γ-Fe₂SiO₄
functional: PBE
density of states within about 0.4 eV of the Fermi level: 0.428 states/eV per atom
spin polarisation near the Fermi level: -99.90 %
largest spin moment on one atom: 3.583 μB
expt.: Fe2SiO4 (fayalite, Pnma): ordered moment = 3.83 μB (for Fe, 35 K, M2 site, neutron diffraction)

ordered InSe₀.₅S₀.₅ (R3m)
functional: PBE+D3(BJ)
volume: 27 Å³/atom

LuYO₃ (P3m1), (112̄0)-oriented surface, 3.6 Å thick layer
functional: MACE-MPA-0 (machine-learned potential)
surface energy: 1.3 J/m2

CoAl₂O₄ (Fd3̄m), neutral Al(Co) defect, vs. pure elements, 56 atoms/cell
functional: PBEsol
formation energy: -4.1 eV

Ga2SeS (R3m), sheet, 3 layers
functional: PBE+D3(BJ)
hole mass (harmonic mean over directions): 3.007 m_e

ordered AlTe₀.₅Se₀.₅ (R3m), nanosheet, 4-layer stack
functional: HSE06
theoretical smallest direct gap: 2.199 eV

Li₄ZrTiO₆ (C2)
functional: MACE-MPA-0 (machine-learned potential)
bulk modulus: 114 GPa

NbMoS₂Se₂ (P6̄m2)
functional: RPBE
remark: doubtful
density of states within about 0.4 eV of the Fermi level: 0.422 states/eV per atom

B1 SrO, (110)-oriented surface, 9.1 Å thick layer
functional: PBEsol
ionization energy: 3.1 eV

Na2TeO3 (P321)
functional: PBEsol
mean electron effective mass: 1.09 m_e

PbSeO₃ (P2₁/m), nanosheet, 2-layer stack
functional: HSE06@PBE
ionization energy: 6.8 eV

MnAu2Al (Fm-3m)
functional: PBEsol
density of states within about 0.4 eV of the Fermi level: 0.389 states/eV per atom
spin polarisation near the Fermi level: -26.67 %
largest spin moment on one atom: 3.950 μB

Mo2TeSe3, sheet
functional: PBE
remark: doubtful
work function: 4.7 eV

face-centered cubic Zn
functional: RPBE
remark: doubtful: the pseudopotential, basis or grid may have caused an error
volume: 15 Å³/atom
expt.: Zn (P63/mmc): volume = 15.21 Å³/atom (diffraction)

ordered W₀.₅Mo₀.₅S₂ (Pmmn), Al(Mo) defect, Al doping level: 12.5%
functional: r2SCAN+D3(BJ)
net spin moment of the cell: 1.001 μB
largest spin moment on one atom: 0.374 μB

K₂ReICl₅ (I4mm)
functional: PBE
volume: 31 Å³/atom

Ga₅AlN₆ (P31m), (101̄0)-oriented surface, 14.3 Å thick layer
functional: vdW-DF-C09
ionization energy: 6.0 eV

CuNbO₃ (R3̄c), (112̄0)-oriented surface, 10.3 Å thick layer
functional: AM05
remark: doubtful: it includes the strain energy of another functional's geometry
surface energy: 0.8 J/m2

MnNiP (Pnma), (010)-oriented surface, 3.4 Å thick layer
functional: PBE
surface energy: 1.6 J/m2

hcp Os, neutral Oᵢ defect, 36-atom host supercell
functional: LAK
remark: doubtful
density of states within about 0.4 eV of the Fermi level: 0.504 states/eV per atom

TaS₂ (R3̄m), nanosheet, 1 monolayer
functional: LDA
remark: doubtful: it includes the strain energy of another functional's geometry
formation energy: -1.1 eV/atom

NiSi2 (Fm-3m), neutral C interstitial, 24-atom cell, Ni-rich
functional: AM05
remark: doubtful: it includes the strain energy of another functional's geometry
formation energy: 3.9 eV

rutile MgF₂, (110)-oriented surface, 6.5 Å thick layer
functional: PET-OMat-S (machine-learned potential)
surface energy: 0.6 J/m2

FeS, sheet
functional: LDA
lattice constant a: 3.511 Å
height between the outermost atoms: 2.392 Å